Calculated properties

CuReN2 (P63/mmc) was studied in a learned potential, on a structure that the potential relaxed and DFT didn't, where its MLIP-relaxed volume (no DFT relaxation) equals 9.91 Å3/atom, its energy of formation ΔEf from a machine-learned interatomic potential at the geometry optimized with that potential rather than DFT equals 0.280 eV per atom and its MLIP energy above competing phases (MLIP-relaxed structure, no DFT relaxation) equals 304 meV per atom.
Ba4CaGa2Sb (I4/mcm) was studied in a learned potential, on a structure that the potential relaxed and DFT didn't, where its MLIP-relaxed volume (no DFT relaxation) equals 37.73 Å3/atom, its energy of formation ΔEf from a machine-learned interatomic potential at the geometry optimized with that potential rather than DFT equals -0.612 eV per atom and its MLIP energy above competing phases (MLIP-relaxed structure, no DFT relaxation) equals 20 meV per atom.
CsHf2Ta7Bi2 (P4/nmm) was studied in a learned potential, on a structure that the potential relaxed and DFT didn't, where its MLIP-relaxed volume (no DFT relaxation) equals 26.01 Å3/atom, its energy of formation ΔEf from a machine-learned interatomic potential at the geometry optimized with that potential rather than DFT equals -0.077 eV per atom and its MLIP energy above competing phases (MLIP-relaxed structure, no DFT relaxation) equals 73 meV per atom.
YAl3 (Pm-3m) was studied in a learned potential, on a structure that the potential relaxed and DFT didn't, where its MLIP-relaxed volume (no DFT relaxation) equals 19.01 Å3/atom, its energy of formation ΔEf from a machine-learned interatomic potential at the geometry optimized with that potential rather than DFT equals -0.456 eV per atom and its MLIP energy above competing phases (MLIP-relaxed structure, no DFT relaxation) equals 10 meV per atom. In experiments on YAl3 (P63/mmc), the formation enthalpy is -186 kJ/mol, or -0.481 eV per atom (give or take 0.019, at 298 K, by high-temperature Calvet calorimetry).
Ta12Nb4GeS3 (P4mm) was studied in a learned potential, on a structure that the potential relaxed and DFT didn't, where its MLIP-relaxed volume (no DFT relaxation) equals 17.36 Å3/atom, its energy of formation ΔEf from a machine-learned interatomic potential at the geometry optimized with that potential rather than DFT equals -0.362 eV per atom and its MLIP energy above competing phases (MLIP-relaxed structure, no DFT relaxation) equals 74 meV per atom.
Within a learned potential, on a structure that the potential relaxed and DFT didn't, InVI3 (Cmcm) is found to have a MLIP-relaxed volume (no DFT relaxation) of 32.88 Å3/atom, an energy of formation ΔEf from a machine-learned interatomic potential at the geometry optimized with that potential rather than DFT of -0.624 eV per atom and a MLIP energy above competing phases (MLIP-relaxed structure, no DFT relaxation) of 34 meV per atom.
Ni9Ga8Si8 (F-43m) was studied in a learned potential, on a structure that the potential relaxed and DFT didn't, where its MLIP-relaxed volume (no DFT relaxation) equals 13.53 Å3/atom, its energy of formation ΔEf from a machine-learned interatomic potential at the geometry optimized with that potential rather than DFT equals -0.350 eV per atom and its MLIP energy above competing phases (MLIP-relaxed structure, no DFT relaxation) equals 50 meV per atom.
Within a learned potential, on a structure that the potential relaxed and DFT didn't, Li2Ga2SnGeO8 (R3) is found to have a MLIP-relaxed volume (no DFT relaxation) of 12.88 Å3/atom, an energy of formation ΔEf from a machine-learned interatomic potential at the geometry optimized with that potential rather than DFT of -2.146 eV per atom and a MLIP energy above competing phases (MLIP-relaxed structure, no DFT relaxation) of 85 meV per atom.